CsCuZrTe$_{3}$ (Cmcm, #63)
functional: r2SCAN+rVV10
V/N: 31.9 Å^3/atom

Zr5PdSb3 (P63/mcm)
functional: r²SCAN
V/N: 21.2 Å^3/atom

Ir2BeSi (Fm-3m)
functional: DFT-LDA
V/N: 11.6 Å^3/atom

alpha-MnTe (P63/mmc)
functional: HSE06+D3
V/N: 23.4 Å^3/atom
experiment: volume = 25.08 Å³/atom (diffraction)

NaLaTiReO$_{6}$ (P2$_{1}$, #4)
functional: r²SCAN
V/N: 11.9 Å^3/atom

Na$_{2}$SeO$_{3}$ (P6$_{3}$, #173)
functional: GGA-PBE
V/N: 14.6 Å^3/atom
experiment: Na2SeO3 (P21/c): volume = 14.03 Å³/atom (293 K, diffraction)

CrBS3 (R-3c)
functional: GGA-PBE
V/N: 16.1 Å^3/atom

ScCr$_{4}$Fe$_{8}$ (I4/mmm, #139)
functional: GGA-PBEsol
V/N: 11.4 Å^3/atom

Cu$_{6}$Zn$_{3}$As$_{4}$S$_{12}$ (R3, #146)
functional: r²SCAN
V/N: 19.1 Å^3/atom

Ba$_{2}$Be$_{2}$SnO$_{6}$ (R$\bar{3}$m, #166)
functional: r²SCAN
V/N: 13.2 Å^3/atom

CmAu (Pnma)
functional: r²SCAN
V/N: 25.1 Å^3/atom

NASICON-type SrZr$_{4}$(PO$_{4}$)$_{6}$
functional: r²SCAN
V/N: 14.8 Å^3/atom

La$_{2}$FeGaN$_{4}$ (C2, #5)
functional: r2SCAN+rVV10
V/N: 14.2 Å^3/atom

Tl$_{2}$FePdCl$_{6}$ (I4/mmm, #139)
functional: r2SCAN+U+rVV10
V/N: 24.6 Å^3/atom

Na$_{3}$InCl$_{6}$ (Cmcm, #63)
functional: r2SCAN+rVV10
V/N: 25.9 Å^3/atom

AlOF (P$\bar{3}$, #147)
functional: GGA-PBE
V/N: 11.0 Å^3/atom

TiTeCl$_{2}$ (C2/m, #12)
functional: r2SCAN+U+rVV10
V/N: 28.4 Å^3/atom

Cr$_{3}$ReB$_{2}$ (Fmm2, #42)
functional: r²SCAN
V/N: 10.0 Å^3/atom

CsNaRe2O8 (P-3m1)
functional: r²SCAN
V/N: 21.2 Å^3/atom

Ag3Mn2O5 (P-1)
functional: r2SCAN+U
V/N: 11.7 Å^3/atom

PmBiO$_{3}$ (Cm, #8)
functional: r²SCAN
V/N: 16.9 Å^3/atom

Rb$_{3}$AlP$_{2}$ (Ibam, #72)
functional: r²SCAN
V/N: 32.0 Å^3/atom

Li$_{6}$Cu$_{2}$Zn$_{3}$O$_{8}$ (Pmm2, #25)
functional: r²SCAN
V/N: 9.9 Å^3/atom

Tl$_{2}$SnTe$_{2}$ (Cm, #8), treated as non-magnetic
functional: r2SCAN+rVV10
V/N: 33.2 Å^3/atom

AgFe2OF5 (Amm2)
functional: r2SCAN+U
V/N: 12.9 Å^3/atom

Nd$_{3}$C$_{18}$Se$_{2}$F$_{5}$ (P1, #1)
functional: r2SCAN+rVV10
V/N: 12.5 Å^3/atom

CeBi2O4Se (P4/mmm)
functional: r2SCAN+rVV10
V/N: 16.5 Å^3/atom

Rb$_{2}$Au$_{2}$Ga (Cmcm, #63)
functional: r²SCAN
V/N: 33.3 Å^3/atom

Sr$_{3}$CaO$_{4}$ (R$\bar{3}$m, #166)
functional: r2SCAN+rVV10
V/N: 16.1 Å^3/atom

SrAg3O4 (Pm-3n)
functional: r²SCAN
V/N: 13.9 Å^3/atom

Pb$_{2}$Cl$_{3}$F (C2, #5)
functional: HSE
V/N: 28.0 Å^3/atom

RbRu$_{2}$O$_{5}$F (I$\bar{4}$m2, #119)
functional: r²SCAN
V/N: 14.5 Å^3/atom